SevenNet-0 (machine-learned potential) gives Co2Pd3Ni3Ge8 (space group Pm) a volume per atom of 14.6 Å3/atom.

WC predicts that Pd (space group Fm$\bar{3}$m, No. 225) has a volume per atom of 14.7 Å3/atom. As measured, it has a volume of 14.75 Å³/atom (diffraction).

PET-OMAD-S (machine-learned potential) gives In$_4$AlGaAs$_4$Sb$_2$ (space group P3m1, No. 156) (uniaxial [1$\bar{1}$00] strain of -1.6%) a volume per atom of 28.2 Å3/atom.

AM05+SOC predicts that SnPb2S3 (space group I4/mmm) (+1.5% uniaxial strain along [001]) has a volume per atom of 25.3 Å3/atom.

PET-OMAD-S (machine-learned potential) predicts that HfV$_3$N$_4$ (space group Pm$\bar{3}$m, No. 221) has a volume per atom of 9.3 Å3/atom.

PBEsol gives Mg2CdZnO4 (space group P4/mmm) a volume per atom of 10.6 Å3/atom.

r2SCAN gives CaAl$_2$HfO$_6$ (space group R32, No. 155) a volume per atom of 9.8 Å3/atom.

Stillinger-Weber (force field) predicts that Cd$_5$SeTe$_4$ (space group R3m, No. 160) has a volume per atom of 32.7 Å3/atom.

PET-OMat-S (machine-learned potential) gives RhPt$_2$Pd$_2$Au$_3$ (space group P2/m, No. 10) (-1% equibiaxial strain in (001)) a volume per atom of 16.0 Å3/atom.

rev-vdW-DF2 gives In$_2$TeSe (space group P$\bar{6}$m2, No. 187) (+4.5% equibiaxial strain in (0001)) a volume per atom of 35.0 Å3/atom.

MACE-MPA-0 (machine-learned potential) predicts that Sc$_2$InHf$_2$N$_5$ (space group R$\bar{3}$m, No. 166) has a volume per atom of 13.5 Å3/atom.

PBEsol gives CaScGa$_8$ (space group C2/m, No. 12) a volume per atom of 19.1 Å3/atom.